Computed values

Q: What does GGA-PBEsol give for the (100) facet of PtNiGeSi in Pmn21 (7.0 Å thick)?
A: The mean nearest-neighbour (NN) spacing is 2.329 Å, the film thickness t from the outermost nuclear positions is 5.572 Å and the minimum atomic pair distance r_min is 2.223 Å.

Task: estimate the r2SCAN meta-GGA result for substitutional vanadium on the Nb site in TaNb2Co3 in P4/mmm (1-in-8 replacement).
Answer: average DOS within approximately ±0.4 eV of the Fermi level 0.491 states/eV per atom, spin polarisation of the electronic states near the Fermi level 46.38 %, net magnetic moment of the simulation cell (spin only) 22.31 Bohr magnetons and largest atomic spin magnetic moment 1.678 Bohr magnetons

Task: estimate the optB88-vdW result for a 2D sheet of In3Se2S in Cm (number of layers: 1).
Answer: CBM effective mass 0.20 m_e

Task: estimate the GGA-PBEsol result for ordered IrSi0.25Ge0.75 in R3.
Answer: lattice parameter a 6.871 Å and lattice constant c 8.270 Å

Q: What does GGA-PBEsol give for Cu2Sb-type MnAlGe in P4/nmm?
A: The lattice parameter a is 3.849 Å, the lattice constant c is 5.825 Å, the D_calc is 5.949 g cm⁻³, the mean nearest-neighbour (NN) spacing is 2.506 Å and the minimum atomic pair distance r_min is 2.500 Å.
Measurements on it find a = 3.914 Å and a density of 5.65 g/cm³ (tetragonal).

Task: estimate the GGA-PBEsol result for CdSnSb2 in R3m.
Answer: lattice parameter a 4.626 Å and lattice constant c 22.23 Å

Q: What does r2SCAN meta-GGA give for a neutral N vacancy (next to 1 Si) in Sn3Si3N8 in P-6 (28-atom cell) (remark: doubtful: the moment doesn't fit the electron count, so bands are partly filled on this k-mesh)?
A: The net magnetic moment of the simulation cell (spin only) is 0.628 Bohr magnetons and the largest atomic spin magnetic moment is 0.137 Bohr magnetons.

Task: estimate the MACE-MPA-0 (machine-learned potential) result for the (110) surface of rock-salt NaCl in Fm-3m (9.9 Å film).
Answer: γ_surf 0.4 J/m^2
In experiments on NaCl (Fm-3m), the surface energy is 0.3 J/m² (experimental).

Task: estimate the GGA-PBE result for substitutional Cu on the Ru site in marcasite-type ruthenium diantimonide in Pnnm (1-in-8 replacement).
Answer: ΔE_sub 1.1 eV

Q: What does GGA-PBEsol give for substitutional Ta on the Ti site in CrTiN2 in R-3m (1-in-7 replacement)?
A: The ΔE_sub is 1.5 eV.

Q: What does PBE+D4 give for B2 KCl in Pm-3m?
A: The calculated lowest direct bandgap is 5.187 eV.
Experiment gives KCl (Fm-3m) a band gap of 8.4 eV (direct).

Task: estimate the GGA-PBEsol result for the (110) facet of carbon in Fd-3m (3.8-Å-thick slab passivated with hydrogen).
Answer: IP 3.8 eV

Q: What does GGA-PBEsol give for the (010) facet of Ti2TaMo3 in Cmmm (4.6 Å thick)?
A: The average DOS within approximately ±0.2 eV of the Fermi level is 1.418 states/eV per atom.

Q: What does r²SCAN+rVV10 give for As substituting for Se (next to 3 Ta) in TaMoSe4 in P-6m2 (1 in 16) (remark: doubtful: it includes the strain energy of another functional's geometry)?
A: The ΔE_sub is 1.8 eV.

Q: What does PBE+D3(BJ) give for MgLiBi in F-43m?
A: The average DOS within approximately ±0.2 eV of the Fermi level is 0.253 states/eV per atom and the Fermi velocity averaged over the Fermi surface is 6.632 10⁵ m/s.

Task: estimate the GGA-PBEsol result for β-cesium chromium trichloride (remark: not the ground state).
Answer: E_f -1.4 eV atom⁻¹